Within r²SCAN, BaCu2S2 [I4_1/amd] is found to have a theoretical band gap of 1.8 eV. Measurements on BaCu2S2 (phase not stated) find a band gap of 2.3 eV.
Within HSE06, LiAsTeO6 [P-31c] is found to have a theoretical band gap of 4.7 eV.
Mg3HgO4 [Pmn2_1] was studied in TASK, where its theoretical band gap equals 2.4 eV.
cubic perovskite LaGaO3 was studied in HSE06, where its theoretical band gap equals 4.7 eV. As measured, LaGaO3 (Pnma) has a band gap of 4.4 eV.
Within HSE06+D3, CsSeH [R3m] is found to have a theoretical band gap of 3.8 eV.
Al2Ge2O7 [C2/c] was studied in an optimally tuned hybrid with spin-orbit coupling, where its theoretical band gap equals 7.3 eV.
Within r²SCAN, AgMgInTe3 [Cm] is found to have a theoretical band gap of 0.8 eV.
Within r²SCAN+rVV10, RbCu4Se3 [P4/mmm] is found to have a theoretical band gap of 0.0 eV.
AgGaAl2As2Te2 [P-4m2] was studied in HSE06, where its theoretical band gap equals 1.5 eV.
Ni4(PO4)3 [I-42d] was studied in r²SCAN+U, where its theoretical band gap equals 0.0 eV.
Sr2In2SnS7 [P21/m] was studied in DD-r²SCANH with spin-orbit coupling, where its theoretical band gap equals 1.9 eV.
Within HSE06, Ba2Cu2ZrS5 [C2/m] is found to have a theoretical band gap of 1.0 eV.
AgHg2GaTe4 [I-42m] was studied in HSE06 with spin-orbit coupling, where its theoretical band gap equals 0.3 eV.
Within HSE06, Ba2YAg5Se6 [C2/m] is found to have a theoretical band gap of 2.0 eV.
Within r²SCAN+rVV10, Nb2Ru6B [Fm-3m] is found to have a theoretical band gap of 0.0 eV.
Within HSE06, K2Mg2O3 [P21/c] is found to have a theoretical band gap of 4.6 eV.
LiNbO3-type ZnSnO3 [R3c] was studied in HSEsol, where its theoretical band gap equals 3.3 eV. When it is measured, the band gap is 3.4 eV.
titanite-type CaAlTaO5 was studied in HSE06, where its theoretical band gap equals 5.6 eV.
AlSb3O6 [Cmc2_1] was studied in r²SCANh, where its theoretical band gap equals 4.2 eV.
Pb2Pa2O7 [Cmmm] was studied in HSE06, where its theoretical band gap equals 3.2 eV.
Sr3LaFe2Ta2O12 [P1] was studied in HSE06, where its theoretical band gap equals 0.1 eV.
Within HSE06, CdTiO3 [Pnma] is found to have a theoretical band gap of 3.8 eV. Experimentally, it has a band gap of 2.8 eV (powder, diffuse reflectance).
Within HSE06, InTaO3 [C2/m] is found to have a theoretical band gap of 2.2 eV.
Mg2PtO4 [Imma] was studied in HSE06, where its theoretical band gap equals 2.9 eV.